{"compound": "ordered CdTe0.75Se0.25", "space_group": "Pmm2", "method": "G0W0 with spin-orbit coupling", "calculated band gap [eV]": 1.39}
{"compound": "ZrOTe", "space_group": "P4/nmm", "method": "DD-RSH-CAM with spin-orbit coupling", "calculated band gap [eV]": 1.16}
{"compound": "alpha-cadmium indium selenide", "method": "r2SCAN+rVV10", "calculated band gap [eV]": 1.35, "experiment": "band gap 1.55 eV (photocurrent spectral response in a photoelectrochemical cell)"}
{"compound": "CsCu5Se3", "space_group": "Pmma", "method": "HSE06 hybrid DFT", "calculated band gap [eV]": 0.95, "experiment": "band gap 1.4 eV (optical absorption)"}
{"compound": "C6O3N6", "space_group": "P212121", "method": "r2SCAN+rVV10", "calculated band gap [eV]": 4.21}
{"compound": "Rb4CdCl6", "space_group": "R-3c", "method": "HSE06 hybrid DFT", "calculated band gap [eV]": 5.39}
{"compound": "BeGa2O4", "space_group": "R-3", "method": "r2SCAN meta-GGA", "calculated band gap [eV]": 3.78}
{"compound": "Zn2NCl", "space_group": "Pna21", "method": "r2SCAN meta-GGA", "calculated band gap [eV]": 2.62, "experiment": "band gap 3.21 eV"}
{"compound": "Gd2HgO4", "space_group": "C2/m", "method": "HSE06 hybrid DFT", "calculated band gap [eV]": 3.71}
{"compound": "B8 magnesium telluride", "method": "DD-r2SCANH with spin-orbit coupling", "calculated band gap [eV]": 1.74, "experiment": "MgTe (phase not stated): band gap 3.49 eV"}
{"compound": "V3C", "space_group": "Immm", "method": "r2SCAN meta-GGA", "calculated band gap [eV]": 0.00}
{"compound": "Ti3Sn7O20", "space_group": "Cmmm", "method": "HSE06 hybrid DFT", "calculated band gap [eV]": 3.23}
{"compound": "AgMgInSe3", "space_group": "Cm", "method": "r2SCAN+rVV10", "calculated band gap [eV]": 0.64}
{"compound": "GdMgGaO4", "space_group": "Pnma", "method": "HSE06 hybrid DFT", "calculated band gap [eV]": 5.33}
{"compound": "InGa2Te3", "space_group": "C2/m", "method": "r2SCANh", "calculated band gap [eV]": 1.86}
{"compound": "Ca8N5", "space_group": "C2/m", "method": "r2SCAN meta-GGA", "calculated band gap [eV]": 0.00}